RhAl [P213], on the lattice of PtAl by r2SCAN meta-GGA => average nearest-neighbor distance 2.542 angstrom, average distance from the Rh site to its 7 nearest neighbors 2.615 angstrom
Nb2MoIr [Fm-3m] by DFT-LDA => ΔE$_{f}$ -0.28 eV/atom
Ca2NiAu3Ga4 [P-4m2], +1.2% biaxial strain in the (100) plane by GGA-PBEsol (remark: doubtful) => E(ε) − E(0) 2.042 meV per atom
Nb3WAl2C2 [P3m1] by HSE06 hybrid DFT => elastic stiffness coefficient c$_{33}$ 318.9 GPa, elastic stiffness coefficient c$_{44}$ 161.8 GPa, ν$_{H}$ 0.233, v$_{L}$ (polycrystal) 6.819 km/s, aggregate shear-wave velocity V$_{S}$ 4.021 km/s, Debye temperature (elastic) 549.8 K
LuSe2 [Pmmn] by r2SCAN meta-GGA => cell volume per atom 21.9 Å^3/atom
VW$_{4}$Ge$_{3}$ [I4/mcm], +1.5% biaxial strain in the (001) plane, other dimensions held by r2SCAN meta-GGA => average nearest-neighbor distance 2.576 angstrom, d$_{min}$(V–first shell) 2.445 angstrom, longest center-to-vertex distance in the V coordination polyhedron 2.601 angstrom
half-Heusler TiNiSn [F-43m] by r2SCAN meta-GGA => B$_{0}$ 137 GPa; vs observed: bulk modulus = 124.9 GPa
Y$_{2}$CoNi$_{4}$Si$_{3}$ [P$\bar{4}$m2], +1% uniaxial strain along [100] by SOGGA => magnetic moment 0.21 Bohr magnetons per atom
alpha-tantalum hemicarbide, +3.38% shear strain between [1-100] and [0001] by r2SCAN meta-GGA (remark: doubtful: two programs disagree under PBEsol) => reflectance at 589 nm 51.35 %, extinction coefficient at 589 nm 2.913, extinction coefficient at 193 nm 2.199
La10Ag8LiZn [I4/mmm] by HISS => near-Fermi-level density of states (DOS, window half-width ≈ 0.4 eV) 0.754 states/eV per atom
Sc$_{8}$Ge$_{4}$TeSe$_{3}$ [R$\bar{3}$m], on the lattice of Sc8Si4TeSe3 by GGA-PBEsol (remark: doubtful: differences from other cells or methods may come from unequal k-meshes, smearings or other settings) => Voigt–Reuss–Hill shear modulus 44.92 GPa, E$_{VRH}$ 114.5 GPa, elastic stiffness coefficient c$_{11}$ 136.1 GPa, elastic stiffness coefficient c$_{12}$ 53.67 GPa, elastic stiffness coefficient c$_{13}$ 61.64 GPa, elastic stiffness coefficient c$_{33}$ 133.6 GPa
Cu4Hg2SiGeS4Se4 [P1], at 4 GPa by HSE06 hybrid DFT => calculated band-gap energy 1.22 eV
TiMo$_{4}$Ge$_{3}$ [I4/mmm], on the lattice of TiRu4Ge3 by r2SCAN meta-GGA => calculated band-gap energy 0.00 eV
WTeO$_{6}$ [P6/mmm] by SCAN (remark: doubtful: it includes the strain energy of another functional's geometry) => ΔE$_{f}$ -1.58 eV/atom
ordered PtIn$_{0.75}$Al$_{0.25}$ [I4/mmm] by optPBE-vdW => ΔE$_{f}$ -0.45 eV/atom
C$_{12}$H$_{24}$N$_{2}$Te$_{2}$ [P$\bar{1}$] by HSE06+D3 => calculated direct gap E$_{g}$,dir 1.761 eV